First-principles data

Sn₂Si₃C₄Ge (P3m1)
functional: HSE06
cell volume per atom: 14.4 Å³/atom

silver indium ditelluride (I-42d), at p = 1.5 GPa
functional: PBEsol
cell volume per atom: 32.0 Å³/atom
measured: AgInTe2 (I-42d) at ambient pressure: volume = 33.02 Å³/atom (diffraction)

TiMnRhGe (F-43m), under biaxial strain of +1.6% in the (001) plane
functional: r2SCAN
cell volume per atom: 13.4 Å³/atom

rocksalt barium monoxide (Fm-3m), under biaxial strain of +2.4% in the (001) plane
functional: rigid-ion Morse (force field)
cell volume per atom: 21.7 Å³/atom

SrIrO3 (Imma)
functional: PET-OMat-S (machine-learned potential)
cell volume per atom: 12.7 Å³/atom

Fe₆ZnSi (P4/mmm)
functional: rMS-RPBEl
cell volume per atom: 11.6 Å³/atom

KCsAl₂Si₂ (P4mm)
functional: PBEsol
cell volume per atom: 27.1 Å³/atom

infinite-layer CaCuO₂
functional: rev-vdW-DF2
cell volume per atom: 12.0 Å³/atom

Ru₂CoAl₄ (R-3m), uniaxial strain ε = +2% along [11-20]
functional: PET-OMat-S (machine-learned potential)
cell volume per atom: 14.6 Å³/atom

Ga₇P₂As₂Sb₃ (R3m)
functional: PBE0
cell volume per atom: 24.6 Å³/atom

Bi2Sb2SeSTe4 (P2/m)
functional: r2SCAN+D3(BJ)
cell volume per atom: 31.4 Å³/atom

K₂MgTiTe₄ (I-42m)
functional: r2SCAN
cell volume per atom: 34.2 Å³/atom

Zr₂SnGeO₈ (Cmmm)
functional: rSCAN
cell volume per atom: 11.8 Å³/atom

NbRh₃ (Pm-3m), under biaxial strain of -1.5% in the (110) plane
functional: HSE06
cell volume per atom: 13.9 Å³/atom
measured: unstrained NbRh3 (Pm-3m): volume = 14.34 Å³/atom (diffraction)

Ga3NP2 (I-4m2), -3% uniaxial strain along [001]
functional: PBEsol
cell volume per atom: 16.6 Å³/atom

SrCd2O3 (P-3m1)
functional: LAK
cell volume per atom: 14.9 Å³/atom

Ra₂AsI (R-3m), uniaxial strain ε = -3% along [11-20]
functional: r2SCAN+D3(BJ)
cell volume per atom: 44.7 Å³/atom

Ag2GeSe2Te (Cmc21)
functional: LDA
cell volume per atom: 26.1 Å³/atom

Ti₃Pb (P6₃/mmc)
functional: MACE-MPA-0 (machine-learned potential)
cell volume per atom: 18.6 Å³/atom

Ta2Si3C5 (P3m1), -1.5% uniaxial strain along [0001]
functional: MS-B86bl
cell volume per atom: 11.9 Å³/atom

Sr2TlInBr2Cl4 (P1)
functional: PBEsol
cell volume per atom: 34.1 Å³/atom

CoCu5 (Cmmm)
functional: EAM (force field)
cell volume per atom: 11.7 Å³/atom

Ni2In (Fd-3m)
functional: HSE06
cell volume per atom: 13.6 Å³/atom
measured: Ni2In (P63/mmc): volume = 13.56 Å³/atom (diffraction)

Mn₂C (I4/mcm)
functional: PBEsol
cell volume per atom: 8.3 Å³/atom

La₂AlTe (P4/mmm)
functional: TM
cell volume per atom: 32.5 Å³/atom

B₂AsP (P3m1), 3/3 superlattice
functional: PET-MAD-S 1.6 (machine-learned potential)
cell volume per atom: 12.7 Å³/atom

SrIrNi (Imma)
functional: SevenNet-0 (machine-learned potential)
cell volume per atom: 18.3 Å³/atom

TiCuSi₂ (P4/nmm)
functional: PET-OMat-S (machine-learned potential)
cell volume per atom: 13.8 Å³/atom

GaAl₃SbAs₃ (R3m), uniaxial strain ε = -2.4% along [1-100]
functional: PBEsol
cell volume per atom: 23.9 Å³/atom

BaCaSe2 (R-3m)
functional: r2SCAN-L
cell volume per atom: 30.8 Å³/atom

Ti₄PtCu (Cmmm)
functional: BEEF-vdW
cell volume per atom: 15.9 Å³/atom

H₂SeCl (P1)
functional: optB86b-vdW
cell volume per atom: 19.0 Å³/atom